Calculated properties

crystal & symmetry & system & functional & volume per atom [Å³ per atom] & lab value \\
\hline
Nb2TaZrN4 & #99 & - & r2SCAN+SOC & 11.0 & - \\
Cd2GeSiSb4 & #82 & at 3 GPa & HSE & 29.3 & - \\
RhRuZrAg & #216 & - & rSCAN & 16.3 & - \\
Mg2Zn2SeTe3 & P-4m2 & - & HSE & 29.7 & - \\
CdAg2SiS2Se2 & #42 & - & r²SCAN & 23.9 & - \\
stannite SnZnAg2S4 & - & - & optB88-vdW & 23.4 & - \\
ZrHfGeP & #160 & - & r²SCAN & 19.4 & - \\
GaInSTe2 & #9 & (001) biaxial strain, ε = -1% & r²SCAN & 31.4 & - \\
InAuBaGe2 & #119 & - & r²SCAN & 24.4 & - \\
Ru & R-3m & - & r²SCAN & 13.5 & Ru (P63/mmc): volume 13.55 Å³/atom (diffraction) \\
wolframite-type MgWO4 & P2/c & -1% biaxial strain in the (001) plane & r²SCAN & 10.8 & unstrained MgWO4 (P2/c): volume 11.00 Å³/atom (diffraction) \\
Co4AlIn2Ge & Pmmm & - & r2SCAN+rVV10 & 13.3 & - \\
Zn2Hg2STe3 & #6 & at 4 GPa & HSE & 27.6 & - \\
Zn3Hg2SSe4 & #160 & (11-20) biaxial strain, ε = +3.6% & HSE & 26.0 & - \\
BaMg2Zn2 & C2/m & - & GGA-PBEsol & 26.0 & - \\
CuV3 & #223 & - & r²SCAN & 12.9 & - \\